- Ta4FeCu3 (Pmmm, No. 47), same cell size and shape as Hf4FeCu3: GGA-PBEsol net magnetic moment μ 0.1 μB/atom
- USn (I41/amd, No. 141): r²SCAN (remark: doubtful: the cell isn't fully relaxed) net magnetic moment μ 1.5 μB/atom
- C2CuN2Se2 (C2/m), at 2 GPa: DFT-LDA (remark: doubtful) net magnetic moment μ 0.0 μB/atom
- CrTe2 (C2/m, No. 12), all spins aligned parallel: DFT-LDA net magnetic moment μ 0.8 μB/atom; vs experiment: CrTe2 (P-3m1): saturation moment per atom 0.7 μB (magnetisation)
- KV2S2O (P4/mmm, No. 123): DFT-LDA net magnetic moment μ 0.0 μB/atom
- Cr4TiSe8 (P-3m1): mBEEF net magnetic moment μ 0.9 μB/atom
- FeCo4In5 (P4/mmm, No. 123): r²SCAN net magnetic moment μ 0.6 μB/atom
- MgInVCl6 (P312, No. 149): HSE12s net magnetic moment μ 0.2 μB/atom